First-principles data

Formula	Space group	Case	measured	Functional	Remark	Result
AlInMo4C2	P-6m2	-	-	PET-OMat-S (machine-learned potential)	-	G_H 92.08 GPa; E_VRH 235.4 GPa; elastic modulus C11 287.5 GPa; elastic modulus C12 102.9 GPa; elastic modulus C13 128.4 GPa; elastic modulus C33 299.6 GPa
indium bismuthide (InBi)	P4/nmm	under uniaxial strain of -2% in the [110] direction	-	DFT (LDA)	doubtful: the k-mesh, or the interpolation on it, may be too coarse	density of states within about 0.2 eV of the Fermi energy 0.262 states/eV per atom; avg. Fermi velocity v_F 5.938 10⁵ m/s
tellurium (Te)	P41	-	-	rev-vdW-DF2	doubtful	a-axis length 4.299 Å
MoTiW2Te8	Pmm2	-	-	rev-vdW-DF2	-	mean atomic volume 26.0 Å3/atom
C4H20Cl6Ir2O6	P-1	external pressure of 2 GPa	-	rVV10	doubtful	average electron effective mass 2.71 m₀
B2PAs	R3m	+1.2% biaxial strain in the (10-10) plane	-	GFN1-xTB (tight binding)	-	computed E_g 1.51 eV
Rh3TiZr2	Immm	-	-	BEEF-vdW	-	density of states within about 0.2 eV of the Fermi energy 0.512 states/eV per atom
NbMo2SiC4	P3m1	P3m1 order with 10% unlike pairs	-	DFT (r2SCAN)	-	mean atomic volume 12.5 Å3/atom
Hg2GeSiAs4	Fmm2	-	-	DFT-PBEsol	doubtful: it relaxed to a cell whose proportions differ from the given one's by over 8%	mean atomic volume 24.9 Å3/atom
CoAlCl6	C2/m	-	-	r2SCAN+rVV10	-	ρ_calc 2.967 g cm⁻³; mean nearest-neighbor separation 2.262 Å; a-axis length 11.59 Å; lattice constant b 10.07 Å; c 5.817 Å; conventional-cell β 100.0 degrees
SnIrS4	P2/m	-	-	rVV10	without LO-TO splitting	highest phonon wavenumber at q = 0 (without LO–TO splitting) 336 cm^-1
TaTiBa2O6	Fm-3m	-	-	DFT (r2SCAN)	-	optical reflectance for 589 nm light 5.383 %; refractive index at a wavelength of 589 nm 1.594; absorption index k at 589 nm 0.100; refractive index at a wavelength of 193 nm 2.099; absorption index k at 193 nm 1.182
YInCl6	C2/c	-	-	rev-vdW-DF2	-	computed E_g 3.49 eV
C30H36Br2N2O4	P-1	external pressure of 1.5 GPa	-	rVV10	doubtful: the cell isn't fully relaxed	minimum optical phonon frequency ω_min at the Γ point (imaginary modes negative) 33.44 cm^-1
Al2GaFe3	P4/mmm	-	-	MACE-MPA-0 (machine-learned potential)	-	elastic modulus C44 127.1 GPa; ν_H 0.262; longitudinal sound velocity v_l (polycrystalline) 5.771 km s⁻¹; transverse elastic wave velocity in the polycrystal 3.277 km s⁻¹; elastic-constant Debye temperature T_D 474.1 K
PtBaTeO6	P312	-	-	DFT-PBEsol	-	mean atomic volume 15.3 Å3/atom
SnGa2ZnO6	R3	-	-	TASK	-	average electron effective mass 0.27 m₀
ZnAg2Cl4	Fmm2	-	-	GFN1-xTB (tight binding)	-	total-energy difference E − E(ordered I-4) -7.158 meV atom⁻¹
krypton (Kr)	Fm-3m	-	Kr (solid, Fm-3m): electron mass = 0.5 m_e (from Wannier series of methyl iodide impurity, impurity absorption spectra)	GLLB-SC	-	average electron effective mass 0.56 m₀
V3MnIr4	Cmmm	-	-	PET-OMat-S (machine-learned potential)	-	mean atomic volume 13.7 Å3/atom
SnPt3S4Se4	P3m1	at 2 GPa	-	r2SCAN+D3(BJ)	-	change in cell volume -5.750 %
Rh2TiTa	P4/mmm	-	-	DFT-PBEsol	-	heat of formation -0.53 eV atom⁻¹
orthorhombic antiperovskite Sr3SiO	-	under biaxial strain of -1.2% in the (001) plane	unstrained Sr3SiO (Pnma): volume = 25.54 Å³/atom (diffraction)	MACE-MPA-0 (machine-learned potential)	-	mean atomic volume 25.2 Å3/atom
Ta4VW5	P4/mmm	-	-	DFT-PBEsol	-	elastic modulus C33 386.5 GPa; elastic modulus C44 62.62 GPa; ν_H 0.370; longitudinal sound velocity v_l (polycrystalline) 4.548 km s⁻¹; transverse elastic wave velocity in the polycrystal 2.065 km s⁻¹; elastic-constant Debye temperature T_D 274.8 K
C4H10Te	P1	-	-	DFT (LDA)	doubtful: it includes the strain energy of another functional's geometry	heat of formation -0.20 eV atom⁻¹
Na2SiMoN4	I-4	under biaxial strain of +4.5% in the (001) plane	-	vdW-DF-C09	-	directionally averaged hole effective mass (harmonic mean) 1.675 m₀; E_strained − E_unstrained 17.58 meV atom⁻¹; average in-plane stress (tensile positive) 4.550 GPa
HgRuBa2O6	Fm-3m	-	-	MACE-MPA-0 (machine-learned potential)	-	mean atomic volume 15.4 Å3/atom
HfGaAlMgO6	R3	-	-	hybrid DFT (HSE06)	-	computed E_g 6.48 eV
rhombohedral aluminum carbide	-	-	bulk modulus = 233 GPa	DFT (r2SCAN)	-	bulk modulus B_0 173 GPa
Li3SbSSe3	R3m	-	-	DFT-PBEsol	-	minimum optical phonon frequency ω_min at the Γ point (imaginary modes negative) 54.58 cm^-1; mean high-frequency relative permittivity 3.503; static refractive index n(0) averaged over directions 1.872
BiZnNaSb	I4/mmm	-	-	PET-OMat-S (machine-learned potential)	-	G_H 7.53 GPa; E_VRH 20.39 GPa; elastic modulus C11 63.19 GPa; elastic modulus C12 44.12 GPa; elastic modulus C13 15.03 GPa; elastic modulus C33 14.43 GPa
lanthanum iodide (LaI3)	-	two-dimensional (2D) nanosheet	-	HISS	-	E_vac − E_CBM 3.54 eV